{"compound": "ordered Hf0.5Ti0.5O2", "space_group": "No. 14", "system": "uniaxial ε_[100] = +2%, ε_⊥ = 0", "method": "PET-MAD-S 1.6 (machine-learned potential)", "remark": "without LO-TO splitting", "highest zone-center phonon frequency [cm-1]": 776}
{"compound": "Co3Ni", "space_group": "No. 221", "method": "DFT (PBEsol)", "formation energy [eV/atom]": 0.00}
{"compound": "ordered Cd0.5Zn0.5Se", "space_group": "No. 156", "method": "GLLB-SC", "hole mass (harmonic mean over directions) [m_e]": 0.311}
{"compound": "SnSi3O8", "space_group": "P3", "system": "-1.5% biaxial strain in the (0001) plane", "method": "PET-OMAD-S (machine-learned potential)", "energy relative to the unstrained cell [meV/atom]": 1.206, "mean in-plane stress, positive in tension [GPa]": -0.797}
{"compound": "Rb2FBr", "space_group": "No. 127", "system": "ε_[100] = +1%, uniaxial", "method": "r2SCAN meta-GGA", "remark": "doubtful", "hole mass (harmonic mean over directions) [m_e]": 1.090}
{"compound": "TiTa5Al2C4", "space_group": "No. 156", "system": "ε_[11-20] = -2.4%, uniaxial", "method": "r2SCAN meta-GGA", "density of states within about 0.4 eV of the Fermi level [states/eV per atom]": 0.254}
{"compound": "YScAuGa", "space_group": "No. 215", "system": "(001) in-plane biaxial strain of +1.6%", "method": "DFT (PBEsol)", "energy relative to the unstrained cell [meV/atom]": 1.803, "mean in-plane stress, positive in tension [GPa]": 1.190}
{"compound": "Cr5FeSe3Te3", "space_group": "P3m1", "system": "-1.5% biaxial strain in the (0001) plane", "method": "PET-OMat-S (machine-learned potential)", "volume [Å³/atom]": 20.6}
{"compound": "CoAs", "space_group": "P63/mmc", "method": "LAK", "calculated band gap [eV]": 0.00, "experiment": "CoAs (Pnma): band gap = 0 eV (a metal, no gap)"}
{"compound": "face-centered cubic Pd", "method": "vdW-DF2", "bulk modulus [GPa]": 114, "experiment": "bulk modulus = 195 GPa (corrected for zero-point effects)"}
{"compound": "TiSi3O8", "space_group": "No. 65", "method": "PET-OMAD-S (machine-learned potential)", "volume [Å³/atom]": 8.5}
{"compound": "AgInBi2", "space_group": "No. 187", "method": "DFT (PBEsol)", "volume [Å³/atom]": 27.7}
{"compound": "MoTiTe4", "space_group": "No. 164", "method": "SevenNet-l3i5 (machine-learned potential)", "remark": "doubtful: it includes the strain energy of another functional's geometry", "formation energy [eV/atom]": -0.47}
{"compound": "YNbC2", "space_group": "No. 166", "method": "PET-MAD-S 1.6 (machine-learned potential)", "lowest optical phonon at the zone centre (negative if imaginary) [cm⁻¹]": 80.04}
{"compound": "MoSeTe", "space_group": "No. 187", "system": "(0001) in-plane biaxial strain of +1%", "method": "PBE0@PBE", "calculated smallest direct gap [eV]": 1.785}
{"compound": "LiPt", "space_group": "P-6m2", "method": "r2SCAN meta-GGA", "calculated band gap [eV]": 0.00}